Formula	Space group	Case	Theory	Remark	Result	experiment
ScH2F	P4/mmm	on the lattice of InH2F	PET-MAD-S 1.6 (machine-learned potential)	-	elastic constant C44 17.23 GPa; Poisson's ratio (Hill average) 0.335; longitudinal speed of sound in a polycrystal 6.736 km/s; transverse speed of sound in a polycrystal 3.359 km/s; elastic Debye temperature 454.7 K	-
body-centered cubic K	-	-	LDA	-	volume 62.5 Å³ per atom	volume 71.77 Å³/atom (66 K, diffraction)
RbLiSO	#156	-	HSE06@PBE	-	calculated smallest direct gap 2.083 eV	-
Pd5CoSi2Ge	#38	-1% [100] uniaxial strain	PBEsol	-	longest distance from Ge to its first shell of neighbours 2.656 Å; mean transverse strain 0.435 %	-
wurtzite InSb	-	-	AM05	-	volume 35.4 Å³ per atom	InSb (F-43m): volume 34.12 Å³/atom (diffraction)
ordered Zn0.2Hg0.8S	#119	-	LDA	-	energy of formation -0.45 eV per atom	-
cubic V3Si	-	P = 8 GPa	r2SCAN	-	volume 12.4 Å³ per atom	V3Si (Pm-3n) at ambient pressure: volume 13.30 Å³/atom (diffraction)
BiSb3Se6	-	sheet	WC	-	calculated band gap 0.53 eV	-
In3Ga2P3As2	Imm2	+0.75% biaxial strain in the (010) plane	LDA	doubtful: the gap is so narrow that the bands may be inverted	mean electron mass 0.03 electron masses	-
InB2N3	#193	-	rev-vdW-DF2	-	mean electron mass 0.87 electron masses	-
Sr2BiAsO6	#87	(001) in-plane biaxial strain of -4.5%	PET-OMat-S+D3(BJ) (machine-learned potential)	-	energy relative to the unstrained cell 45.29 meV/atom; mean in-plane stress, positive in tension -12.41 GPa	-
ordered Zr0.5Ti0.5Si2	#22	(010) in-plane biaxial strain of +1.6%	PBEsol	-	volume 15.5 Å³ per atom	-
Na3YBr6	#225	-	PBEsol	-	volume 33.8 Å³ per atom	-
VSnS4	#10	-	r2SCAN	not the ground state	net moment 0.00 μB per atom	-
MgCdZnO3	#164	(11-20) in-plane biaxial strain of -1%	HSE06	-	calculated band gap 2.63 eV	-
Nb3WNi4Si4	#6	-	MACE-MPA-0 (machine-learned potential)	-	volume 13.3 Å³ per atom	-
MgPbSSe	#160	(11-20) in-plane biaxial strain of -2.4%	PBEsol	-	hole mass (harmonic mean over directions) 0.270 m_e	-
AuVO2	R-3m	spins ferromagnetic	r2SCAN	-	net moment 0.26 μB per atom	-
La2AuAgAl6	#99	-	PBEsol	-	lattice constant a 4.338 Å; lattice constant c 10.94 Å; density 6.003 g/cm³; mean distance to the nearest neighbour 2.670 Å; shortest distance from Al to its first shell of neighbours 2.490 Å; longest distance from Al to its first shell of neighbours 2.702 Å	-
Fe4Co3Pt	#123	(100) in-plane biaxial strain of -1%	PET-OMat-S (machine-learned potential)	-	volume 12.2 Å³ per atom	-
InAl2N3	#36	under biaxial strain of +2% in the (001) plane, other dimensions fixed	PBE	-	mean electron mass 0.23 electron masses	-
Cd2MgSe3	#156	+3% [1-100] uniaxial strain	PBE	-	hole mass (harmonic mean over directions) 0.256 m_e; uniaxial stress, positive in tension 1.358 GPa	-
HfSn3Se8	#121	-	r2SCAN	-	density of states within about 0.4 eV of the Fermi level 0.186 states/eV per atom	-
Sc2YN3	#71	-	PBE	-	volume 12.6 Å³ per atom	-
CuSiO3	#31	-	LDA	-	calculated band gap 0.00 eV	CuSiO3 (dehydrated dioptase, R-3): band gap 3.52 eV (powder, 300 K, UV-VIS reflectance)
Hf2Zr2Se4Te3S	-	two-dimensional structure, uniaxially strained by +1% along a shortest lattice vector	PBEsol	-	transverse strain in the plane -0.245 %	-
CrCoB2	#31	-	RPBE	-	density of states within about 0.2 eV of the Fermi level 0.852 states/eV per atom	-
Ru3Ir	Pmm2	-	r2SCAN+rVV10	-	volume 13.6 Å³ per atom	-
ordered Cd0.2Zn0.8O	#160	-	BLYP	-	hole mass (harmonic mean over directions) 0.371 m_e	-
VMo3N4	#10	-	rSCAN	-	density of states within about 0.2 eV of the Fermi level 0.515 states/eV per atom	-
ScInSi2O7	#12	-	MACE-MPA-0 (machine-learned potential)	-	transverse speed of sound in a polycrystal 4.017 km/s; elastic Debye temperature 581.1 K	-
ordered In0.25Ga0.75Se	#156	-1.5% [11-20] uniaxial strain	PET-OMat-S+D3(BJ) (machine-learned potential)	-	volume 25.4 Å³ per atom	-